Simulation summary

compound, symmetry, case, observed, method, remark, result
beta-vanadium pentoxide, -, "2D sheet, 2L", -, optB88-vdW, -, ionization potential 8.89 eV
ordered Mg0.8Zn0.2O, -, "slab model of the (100) surface, thickness ≈ 9 Å, indexed as {211} in the underlying cubic cell, Cd substituted for the outermost Mg", -, PBEsol, -, work function φ 5.38 eV
HfTiSe4, P21/m, "(010) surface, 7.7 Å film", -, HSE06, -, computed minimum direct band gap 1.675 eV
trigonal Ca1 Ga1 Ge1 H1, "P3m1, no. 156", "(11-20) slab, 4.2 Å slab", -, HSE06@PBE, -, ionization potential 4.19 eV
hexagonal La1 Li4 Rb1, "P6/mmm, no. 191", -, -, PW91, doubtful: it includes the strain energy of another functional's geometry, heat of formation 0.20 eV/atom
tetragonal As1 Ga3 N2, "I-4m2, no. 119", "(100) slab, 3.5 Å slab", -, PBE+D3, -, DOS within ~0.2 eV of E_F 0.110 states/eV per atom
half-Heusler yttrium platinum bismuthide, -, "(110) slab, 7.2 Å slab", -, r²SCAN, -, mean nearest-neighbour distance 2.826 angstrom; slab thickness between the outermost nuclei 5.173 angstrom; minimum atomic pair distance r_min 2.722 angstrom
rock-salt PbTe, Fm-3m, "(001) surface, 12.9 Å film", "PbTe (cubic, Fm-3m): electron affinity = 4.6 eV (298 K)", HSE06@PBE, -, E_vac − E_CBM 3.32 eV
tetragonal Ba1 Ca2 O1 Pb1, "P4/mmm, no. 123", -, -, PBE, doubtful: the cell and its end members may not have kept one structure, ΔE_mix vs. Pm-3m Ba3PbO and Pm-3m Ca3PbO 93.28 meV atom⁻¹
orthorhombic Hf1 O6 Pb1 Sr1 Ti1, "Pmmm, no. 47", -, -, LDA+U, -, harmonic average of the effective mass of holes over crystal directions 0.481 m₀; max. Γ phonon freq. (computed cell) 838.2 cm⁻¹
rhombohedral Ge1 Se1 Sn1 Te1, "R3m, no. 160", "(11-20) slab, 6.3 Å slab", -, rev-vdW-DF2, -, computed band-gap energy 0.65 eV
orthorhombic Al1 Ga2 N3, "Fmm2, no. 42", "2D sheet, 3L", "Al1 Ga2 N3 (alloy, P63mc): band gap = 4.09 eV (film, photoluminescence peak)", PBEsol0, -, computed band-gap energy 4.05 eV
θ-tantalum nitride, -, "(11-20) slab, 4.4 Å slab", -, PBEsol, -, mean nearest-neighbour distance 2.103 angstrom; slab thickness between the outermost nuclei 2.760 angstrom; minimum atomic pair distance r_min 2.059 angstrom
Pt2CoNiGa3Al3, Pm, -, -, PBE, -, cell volume per atom 15.2 Å³/atom
tetragonal Mo1 Ni1, "P4/nmm, no. 129", "(110) slab, 11.1 Å slab", -, PET-OMat-S (machine-learned potential), -, surface energy σ 2.22 J/m2
tetragonal As1 Si1 Ta1, "P4/nmm, no. 129", "(100) slab, 10.4 Å slab", -, LDA, -, work function φ 4.71 eV